[HSE] As1 Ga4 P2 Sb1 (space group P3m1, no. 156), constrained to the Al4P2AsSb lattice: calculated minimum direct band gap = 0.265 eV
[TASK] CsK4H5 (space group C2/m), -1.5% biaxial strain in the (001) plane: calculated minimum direct band gap = 5.467 eV
[HSE] Mo1 O6 W1 (space group R3m, no. 160), under 2 GPa pressure: calculated minimum direct band gap = 3.424 eV
[B3PW91] Li3 Nb1 O4 (space group I4/mmm, no. 139): calculated minimum direct band gap = 2.995 eV
[HSE] Ca1 F2 (space group Fm-3m, no. 225), under +2.25% shear between [001] and [110]: calculated minimum direct band gap = 9.703 eV [expt.: unstrained Ca1 F2 (Fm-3m): smallest direct gap 12.1 eV (far-UV reflectance)]
[HSE] Al1 B1 Ga3 P5 (space group Imm2, no. 44), constrained to the Ga3AlBAs5 lattice: calculated minimum direct band gap = 1.644 eV
[GGA-PBEsol] BaSiN2 (space group I-42d), +1.6% biaxial strain in the (110) plane: calculated minimum direct band gap = 2.526 eV [expt.: unstrained BaSiN2 (Cmce): optical gap 4.1 eV (roughly, at an unstated temperature)]
[HSE] kesterite Cu2ZnSnSe4 (space group I-4), +0.5% biaxial strain in the (100) plane: calculated minimum direct band gap = 0.900 eV, E(ε) − E(0) = 0.207 meV per atom, mean biaxial stress (tension positive) = 0.353 GPa [expt.: unstrained Cu2ZnSnSe4 (tetragonal (kesterite or stannite), I-4): band gap 0.95 eV (300 K, spectroscopic ellipsometry)]
[B3PW91] Be3 Hg1 Te4 (space group P-43m, no. 215), +3% biaxial strain parallel to (110), zero out-of-plane strain: calculated minimum direct band gap = 2.053 eV
[HISS+SOC] BaSbO3 (space group R-3), -2.25% biaxial strain in the (11-20) plane, other dimensions held: calculated minimum direct band gap = 3.425 eV, E(ε) − E(0) = 16.24 meV per atom, mean biaxial stress (tension positive) = -8.215 GPa [expt.: unstrained BaSbO3 (breathing-distorted cubic perovskite, Fm-3m): smallest direct gap 2.54 eV (powder, 300 K, diffuse reflectance spectroscopy)]
[MS-PBEl] Ca1 Sn1 Te2 (space group P4/mmm, no. 123): calculated minimum direct band gap = 0.219 eV
[HISS] Cl1 Ge1 H3 (space group Cmc2_1, no. 36): calculated minimum direct band gap = 6.926 eV
[SG4] Ag1 Ga1 Se4 Sn1 (space group I-4, no. 82): calculated minimum direct band gap = 0.920 eV
[TPSS] In2 O3 S3 Si2 (space group P1, no. 1), -2% [001] uniaxial strain: calculated minimum direct band gap = 2.010 eV
[WC] Cd5 S1 Se5 Zn1 (space group R3, no. 146): calculated minimum direct band gap = 0.894 eV
[DD-RSH-CAM] Ge1 S2 (space group P4_2/nmc, no. 137), under +3.6% shear between [100] and [001]: calculated minimum direct band gap = 2.931 eV
[HSE] HfPb2GeO8 (space group Cmmm): calculated minimum direct band gap = 1.950 eV
[HSE] Al2 In1 N3 (space group Imm2, no. 44): calculated minimum direct band gap = 3.007 eV
[PBEsol0] F6 Pd1 Sn1 (space group R-3m, no. 166): calculated minimum direct band gap = 2.992 eV
[r2SCAN+D3(BJ)-ATM] Lu3Si2N3O4 (space group I-4m2): calculated minimum direct band gap = 3.062 eV
[HSE] Sc2AlGaW2O12 (space group P-3): calculated minimum direct band gap = 4.133 eV
[SCAN+rVV10] Ge1 K4 Sb4 Si1 (space group I222, no. 23), constrained to the K4SiGeAs4 lattice: calculated minimum direct band gap = 0.232 eV
[HISS+SOC] Au1 Cs3 I2 (space group I4/mmm, no. 139), constrained to the Rb3AuI2 lattice: calculated minimum direct band gap = 3.208 eV
[r²SCAN] Al2B3N5 (space group Imm2): calculated minimum direct band gap = 3.821 eV